According to GFN1-xTB (tight binding), rock-salt aluminium arsenide has a cell volume per atom of 16.6 Å3/atom. As measured, AlAs (F-43m) has a volume of 22.67 Å³/atom (diffraction).

At the GGA-PBEsol level, Hf2O8TiZr [P-4m2, tetragonal] (2 + 2 superlattice) shows a cell volume per atom of 10.6 Å3/atom.

According to r²SCAN, GeMoSiTi [P3m1, trigonal] (3 + 3 superlattice) has a cell volume per atom of 15.4 Å3/atom.

At the MACE-MPA-0 (machine-learned potential) level, AlGaSb2 [P3m1, trigonal] (4 + 4 superlattice) shows a cell volume per atom of 29.8 Å3/atom.

According to PET-OMAD-S (machine-learned potential), NbPdSi3Ti2V [Pmm2, orthorhombic] (1 + 1 superlattice) (remark: doubtful: it relaxed to a cell whose proportions differ from the given one's by over 8%) has a cell volume per atom of 14.1 Å3/atom.

At the Stillinger-Weber (force field) level, HgSeTeZn [R3m, rhombohedral] shows a cell volume per atom of 28.2 Å3/atom.

At the PET-OMat-S (machine-learned potential) level, Pb2S2SeSn2Te [Pm, monoclinic] (2 + 2 superlattice) shows a cell volume per atom of 30.5 Å3/atom.

According to GGA-PBEsol, Hg2SSe [P3m1, trigonal] has a cell volume per atom of 27.3 Å3/atom.